DFT results

optB88-vdW predicts that Nb₃Ta₂N₅ in R3̄m has a theoretical energy band gap of 0.00 eV. PBE predicts that Y3LuO6 in R3 has an effective mass of electrons of 0.48 m_0. HSE06@PBE predicts that alpha-NaH₂N (+4.5% strain along [001], no Poisson relaxation) has a theoretical minimum direct band gap of 3.281 eV. r²SCAN predicts that Hf2ZrTiO8 in I-42m (-1% uniaxial strain along [110]) has a theoretical energy band gap of 3.76 eV. PET-OMAD-S (machine-learned potential) predicts that Ru₂GeSi in P2₁ (uniaxially strained by -0.75% along [010]) has a volume per atom of 13.4 Å³/atom. PBEsol predicts that Ni₃CuFe₈ in P3̄m1 has a heat of formation of 0.09 eV per atom. PBE+D3(BJ) predicts that SnSSe in P-3m1 (on the lattice of ZrSSe) has a bulk modulus B of 44 GPa. PBEsol predicts that CoFeB₂ in P2₁/m (uniaxially strained by +4.5% along [001]) has a volume per atom of 7.8 Å³/atom. PBE0@PBE gives vacancy-ordered double perovskite SnK₂Br₆ in Fm3̄m (+1.6% biaxial strain parallel to (001)) a theoretical energy band gap of 2.99 eV. PET-OMat-S+D3(BJ) (machine-learned potential) predicts that trigonal Te in P3₁21 (ε_biax = -2.4% in the (0001) plane, all other strains zero) (remark: without LO-TO splitting) has a top zone-centre optical mode of 140 cm-1. Experimentally, unstrained Te (P3221) has a highest zone-centre phonon of 141 cm⁻¹ (Raman at room temperature). PBE predicts that VPdPtSi in Pmc2₁ (remark: doubtful: it includes the strain energy of another functional's geometry) has a heat of formation of -0.34 eV per atom. MACE-MPA-0 (machine-learned potential) predicts that Ni₄GeSi₃ in R3 (-1% biaxial strain parallel to (0001)) has a volume per atom of 11.6 Å³/atom. PBE+D3(BJ) predicts that Ga₂Li₂Se₃Te in R3m has a heat of formation of -0.38 eV per atom. PBE predicts that Al₄Co₃ in C2/m has a volume per atom of 14.2 Å³/atom. PBEsol gives a sheet of AlS an E_vac − E_CBM of 3.59 eV. PBEsol gives Ga₄PN₃ in P4̄3m (constrained to the Ga₄AsN₃ lattice) a bulk modulus B of 125 GPa. PET-OMat-S (machine-learned potential) gives PtIrNi2Si4 in Pm a volume per atom of 13.5 Å³/atom. PBE gives AlGa₂ScN₄ in P4̄2m a theoretical energy band gap of 2.68 eV. MACE-MPA-0 (machine-learned potential) predicts that GaPb₃PO₇ in P6₃mc has a heat of formation of -1.73 eV per atom. PBE predicts that tetragonal CaTiO3 in I4/mcm (-1% uniaxial strain along [110]) has an elastic strain energy of 1.053 meV per atom and a σ (uniaxial, tension positive) of -2.757 GPa. PBE predicts that tetragonal PbTiO3 in P4mm (+2% biaxial strain in the (110) plane) has a theoretical minimum direct band gap of 2.251 eV. r²SCAN predicts that NbWO4 in I-4m2 (+0.8% biaxial strain in the (001) plane) has a length of lattice vector a of 4.018 angstrom, a lattice constant c of 8.502 angstrom, a density of 8.244 g/cm3, an average nearest-neighbour interatomic distance of 2.009 angstrom, a shortest Nb–neighbor distance in the first coordination shell of 2.009 angstrom and a d_max from Nb to its first coordination shell of 2.143 angstrom. r²SCAN gives BiAg₂O₃ in Pc (+2.25% [100]/[010] shear strain) an average nearest-neighbour interatomic distance of 2.149 angstrom, a shortest O–neighbor distance in the first coordination shell of 2.092 angstrom and a d_max from O to its first coordination shell of 2.346 angstrom. PBEsol gives FeMnSr₂O₆ in P4/mmm a v_t (polycrystal) of 4.289 km s⁻¹ and a Debye temperature Θ_D from the average sound velocity of 637.9 K. SevenNet-0 (machine-learned potential) predicts that SnNiAg₂ in Pmmn has a volume per atom of 17.2 Å³/atom. PBEsol gives cuprite (Cu₂O) (+2.4% biaxial strain parallel to (110)) a lowest zone-center optical phonon frequency (negative if imaginary) of 57.23 cm-1. PBEsol gives ZrWAl6 in C2/m (+1% biaxial strain in the (001) plane) a d_max from W to its first coordination shell of 2.913 angstrom and a strain perpendicular to the (001) plane of -0.651 %. revPBE+D3(BJ) predicts that InAs (ε_biax = -3% in the (001) plane, all other strains zero) (remark: doubtful: the smearing may have much effect on the result) has a lowest zone-center optical phonon frequency (negative if imaginary) of 233.7 cm-1. LDA predicts that Hf2Ti3N5 in I4/mmm has a volume per atom of 10.1 Å³/atom. PBE predicts that Cu₃Pt₂ in R3̄m has a length of lattice vector a of 2.704 angstrom, a lattice constant c of 32.28 angstrom, a density of 14.15 g/cm3, an average nearest-neighbour interatomic distance of 2.586 angstrom, a shortest Cu–neighbor distance in the first coordination shell of 2.535 angstrom and a d_max from Cu to its first coordination shell of 2.704 angstrom. PBE gives PdTiSi₄ in R3̄m a heat of formation of -0.28 eV per atom. PBE gives Fe₄CdB₄Pb in Cmmm (under an applied pressure of 4 GPa) a magnetization M of 0.44 μB per atom.